Simulation summary

Q: What does PET-OMAD-S (machine-learned potential) give for Si<sub>8</sub>C<sub>7</sub>Ge (Pm) (+0.75% uniaxial strain along [010])?
A: The atomic volume is 11.4 Å³/atom.

Task: estimate the DFT-LDA result for gallium(III) arsenide.
Answer: isotropic shear modulus μ (Hill approximation) 45.92 GPa, modulus of elasticity (Hill average) 114.0 GPa, C<sub>11</sub> 116.2 GPa, C<sub>12</sub> 52.03 GPa and C<sub>44</sub> 58.37 GPa
Experiment gives it a shear modulus of 46.6 GPa, a Young's modulus of 116 GPa, a C11 of 118.8 GPa (zinc blende), a C12 of 53.8 GPa (zincblende, 300 K, recommended value) and a C44 of 59.9 GPa (zincblende, 300 K).

Task: estimate the PET-OMat-S (machine-learned potential) result for HfZrN (Pm) (remark: without LO-TO splitting).
Answer: highest optical phonon frequency at Γ 511 cm^-1

Task: estimate the HSE06@PBE result for ordered Hf<sub>0.5</sub>Zr<sub>0.5</sub>O<sub>2</sub> (P-4m2) (-0.8% uniaxial strain along [001]).
Answer: computed E<sub>g</sub> 6.22 eV

Task: estimate the DFT (PBE) result for α-BaSnP<sub>2</sub>O<sub>8</sub> (-3% uniaxial strain along [010]).
Answer: lattice parameter a 8.479 angstrom, b 5.145 angstrom, c-axis lattice parameter 8.085 angstrom, density 4.210 g/cc, avg. NN distance r<sub>NN</sub> 1.690 angstrom and smallest first-neighbour distance of tin 2.033 angstrom
Measurements on BaSnP2O8 (C2/m) find a = 8.214, b = 5.246, c = 7.894 Å (single crystal, single-crystal X-ray diffraction, on the paper's own axes). Measurements on unstrained BaSnP2O8 (C2/m) find a density of 4.369 g/cm³ (single crystal, 298 K, X-ray density, single-crystal X-ray diffraction).

Q: What does DFT (PBEsol) give for CsCl-type LiHg (Pm-3m) (-1.5% uniaxial strain along [110])?
A: The density of states within about 0.2 eV of the Fermi energy is 0.300 states/eV per atom, the mean Fermi velocity ⟨v<sub>F</sub>⟩ is 12.21 10⁵ m/s, the elastic strain energy is 0.471 meV per atom and the uniaxial tensile stress (negative in compression) is -0.524 GPa.

Task: estimate the DFT-LDA result for ordered GaP<sub>0.5</sub>Sb<sub>0.5</sub> (Cm).
Answer: density of states within about 0.2 eV of the Fermi energy 0.346 states/eV per atom

Task: estimate the DFT (PBEsol) result for antiperovskite Co<sub>3</sub>SnC (+2.4% biaxial strain in the (001) plane).
Answer: density of states within about 0.2 eV of the Fermi energy 0.811 states/eV per atom, spin polarization near E<sub>F</sub> -20.57 % and maximum spin magnetic moment on a single atom 0.646 Bohr magnetons

Q: What does PET-OMAD-S+D3(BJ) (machine-learned potential) give for Al2GaNP2 (P3m1) (at 1.5 GPa)?
A: The atomic volume is 16.5 Å³/atom.

Task: estimate the DFT (PBE) result for KFe<sub>2</sub>As<sub>2</sub> (I4/mmm) (-4.5% uniaxial strain along [110]).
Answer: lattice parameter a 3.650 angstrom, c-axis lattice parameter 14.67 angstrom, density 5.116 g/cc, avg. NN distance r<sub>NN</sub> 2.545 angstrom, smallest first-neighbour distance of potassium 3.335 angstrom and longest K–X distance (X = first-shell neighbor) 4.096 angstrom
Measurements on unstrained KFe2As2 (ThCr2Si2 type, I4/mmm) find a = 3.842, c = 13.861 Å (X-ray diffraction).

Q: What does r2SCAN meta-GGA give for ordered Zn<sub>0.5</sub>Cd<sub>0.5</sub>In<sub>2</sub>Se<sub>4</sub> (C2)?
A: The hole effective mass (harmonic mean over directions) is 0.339 m_e.

Q: What does DFT-LDA give for GeZrO<sub>4</sub> (Cmmm)?
A: The computed E<sub>g</sub> is 1.29 eV.

Q: What does DFT (PBEsol) give for BaPbZr2O6 (P4/mmm) (-3% uniaxial strain along [110])?
A: The atomic volume is 14.3 Å³/atom.

Q: What does DFT (PBEsol) give for AgC<sub>6</sub> (P6/mmm) (on the lattice of CuC6) (remark: doubtful)?
A: The ⟨d<sub>NN</sub>⟩ (Ag site, 12-fold coordination) is 2.405 angstrom.

Q: What does DFT-LDA give for HfSiO4 (I-4m2) (remark: without LO-TO splitting)?
A: The highest optical phonon frequency at Γ is 822 cm^-1.
Experimentally, HfSiO4 (I41/amd) has a highest zone-centre phonon of 1022 cm⁻¹ (powder, Raman spectroscopy).

Task: estimate the HSE06@PBE result for Li3N (P6/mmm) (+1% biaxial strain in the (0001) plane, other dimensions held).
Answer: computed direct gap E<sub>g</sub>,dir 2.278 eV

Q: What does DFT (PBEsol) give for Na<sub>4</sub>TiP<sub>2</sub>O<sub>9</sub> (Cmme) (remark: without LO-TO splitting)?
A: The highest optical phonon frequency at Γ is 1157 cm^-1.

Q: What does r2SCAN meta-GGA give for Ti4CN3 (Pm-3m) (at 10 GPa)?
A: The frequency of the lowest Γ-point optical mode (negative values denote imaginary frequencies) is 288.6 cm^-1.

Q: What does DFT (PBEsol) give for Mg<sub>4</sub>Ta<sub>2</sub>Se<sub>9</sub> (P-3c1)?
A: The electron band mass is 0.26 m_e.

Task: estimate the SevenNet-0 (machine-learned potential) result for Fe<sub>2</sub>IrNi<sub>5</sub> (I4/mmm).
Answer: C<sub>44</sub> 73.01 GPa

Task: estimate the DFT (PBEsol) result for rutile VO2 (P42/mnm) (-1% uniaxial strain along [001]).
Answer: lattice parameter a 4.567 angstrom, c-axis lattice parameter 2.788 angstrom, density 4.738 g/cc, avg. NN distance r<sub>NN</sub> 1.908 angstrom, smallest first-neighbour distance of oxygen 1.908 angstrom and longest O–X distance (X = first-shell neighbor) 1.926 angstrom
Experimentally, unstrained VO2 (VO2 (R), rutile, P42/mnm) has a = 4.554, c = 2.85 Å. Experimentally, unstrained VO2 (tetragonal, P42/mnm) has a density of 4.65 g/cm³ (theoretical density).

Q: What does HSE06 hybrid DFT give for ordered In<sub>0.5</sub>Ga<sub>0.5</sub>As (P3m1)?
A: The computed direct gap E<sub>g</sub>,dir is 0.197 eV.
In the lab, In0.5Ga0.5As (alloy, F-43m) shows a band gap of 0.72 eV (polycrystal, 300 K, direct, n = 5e16 to 2.5e18 cm-3, photoconductivity).

Q: What does DFT (PBEsol) give for sodium indate (R-3m) (-2% uniaxial strain along [11-20])?
A: The computed E<sub>g</sub> is 1.98 eV.
As measured, NaInO2 (R-3m) has an optical gap of 3.85 eV (from a Tauc plot, at an unstated temperature, by diffuse reflectance, on a powder).

Q: What does MACE-MPA-0 (machine-learned potential) give for Sr2CuTeO6 (I4/m)?
A: The atomic volume is 13.1 Å³/atom.
In experiments on it, the volume is 12.49 Å³/atom (diffraction).